DFT results

At the DFT-HSE06 level, NbIr3(10-10) (space group P63/mmc) (9.6 Å film) shows a work function of 4.5 eV.
According to rVV10, a 2D sheet of Mo2S3Te (space group Pmc21) (1 layer) has a formation energy of -0.7 eV/atom.
At the DFT-PBEsol level, SnSi5Ge8 (space group Cm) shows a calculated band gap of 0.3 eV.
At the DFT-r2SCAN level, Nb (space group Im-3m) shows a lattice constant a of 3.300 Å, a density of 8.589 g/cm³, a mean distance to the nearest neighbour of 2.858 Å and a mean distance from Nb to its 8 nearest neighbours of 2.858 Å. In experiments on it, a = 3.3 Å (body-centred cubic, 300 K, X-ray diffraction) and the density is 8.56 g/cm³ (bcc, polycrystal, 298 K, as-deposited CVD at 1150 C).
At the WC level, Hf2TiCu3Ga3 (space group Amm2) (remark: doubtful: it includes the strain energy of another functional's geometry) shows an energy of mixing from HfCuGa and TiCuGa in the P-62m structure of 4.049 meV/atom.
According to OFR2, Br replacing S in TaSnS2Se2 (space group P-3m1) (1 in 8) (remark: doubtful: it includes the strain energy of another functional's geometry) has a substitution energy of 0.3 eV.
According to HISS+SOC, SrIn2SnO6(11-20) (space group R-3) (5.5 Å film) has a calculated smallest direct gap of 4.079 eV.
At the DFT-HSE06 level, a neutral Pd-on-Rh antisite in Sc4Rh2PdZn (space group R-3m) (32-atom cell) shows a density of states within about 0.4 eV of the Fermi level of 0.450 states/eV per atom.
At the PET-OMAD-S (machine-learned potential) level, CdHg5S3Se3 (space group Cm) shows a shear modulus (Hill average) of 13.97 GPa, a Young's modulus (Hill average) of 38.57 GPa, a highest zone-centre vibration of the computed cell of 260.7 cm⁻¹, an energy of mixing from Hg2SSe and Cd2SSe in the R3m structure of 4.634 meV/atom, a Poisson's ratio (Hill average) of 0.380 and a longitudinal speed of sound in a polycrystal of 3.116 km/s.
According to DFT-PBEsol, BaTiO3 (space group Pm) has a lattice constant a of 3.956 Å, a lattice constant b of 3.956 Å and a lattice constant c of 4.043 Å.
According to DFT-HSE06, Ta3W2Mo(11-20) (space group P3m1) (4.6 Å film) has a calculated band gap of 0.0 eV.
At the rev-vdW-DF2 level, Te substituting for Se (next to 3 Mo) in NbMo3S4Se4 (space group Pmm2) (1 in 8) (remark: doubtful: it includes the strain energy of another functional's geometry) shows a substitution energy of 0.6 eV.
At the r²SCAN+SOC level, a neutral N vacancy (site 1 of 5) in Hf2Nb4CN5 (space group P3m1) (48-atom cell) shows a density of states within about 0.4 eV of the Fermi level of 0.315 states/eV per atom.
According to DFT-r2SCAN, ZrTi2VN4(11-20) (space group R-3m) (4.5 Å film) has a calculated band gap of 0.0 eV.
At the DFT (LDA) level, In replacing Ag (site 3 of 3) in CaAg6Al6 (space group C2/m) (1 in 12) shows a density of states within about 0.4 eV of the Fermi level of 0.305 states/eV per atom.
According to DFT-HSE06, a neutral O vacancy (site 3 of 5) in AgBiW2O8 (space group C2/m) (24-atom cell) has a calculated widest gap near the Fermi level of 1.947 eV and a calculated gap between filled and empty levels of 1.947 eV.
At the DFT-r2SCAN level, Y3Zn2Al7 (space group C2/m) shows a density of states within about 0.4 eV of the Fermi level of 0.333 states/eV per atom.
At the DFT-r2SCAN level, YbAu3 (space group Pmmn) (remark: doubtful) shows a lattice constant a of 4.970 Å, a lattice constant b of 6.049 Å, a lattice constant c of 5.215 Å, a mean distance to the nearest neighbour of 2.962 Å and a shortest distance between two atoms of 2.951 Å. In experiments on it, a = 4.928, b = 5.98, c = 5.077 Å (diffraction, on the paper's own axes).
At the DFT-PBEsol level, La2Y3GaSe4 (space group Cm) shows a formation energy of -1.7 eV/atom.
According to DFT-r2SCAN, SrRhPdP2(1 0 0) (space group I-4m2) (8.3 Å film) has a surface energy of 0.9 J/m2.
According to SevenNet-0 (machine-learned potential), CaCo4In6 (space group I-42m) has an elastic constant C44 of 23.94 GPa, a Poisson's ratio (Hill average) of 0.383, a longitudinal speed of sound in a polycrystal of 3.325 km/s, a transverse speed of sound in a polycrystal of 1.446 km/s and an elastic Debye temperature of 180.0 K.
According to HISS, Rb2ZrBr6(1 1 1) (space group Fm-3m) (12.3 Å film) has an electron affinity of 3.1 eV.
At the WC level, LiCu2TaSe4 (space group P-42m) shows a volume of 25 Å³/atom.
According to DFT-HSE06, LaCuIn2 (space group Cmcm) (remark: doubtful: it includes the strain energy of another functional's geometry) has a formation energy of -0.5 eV/atom.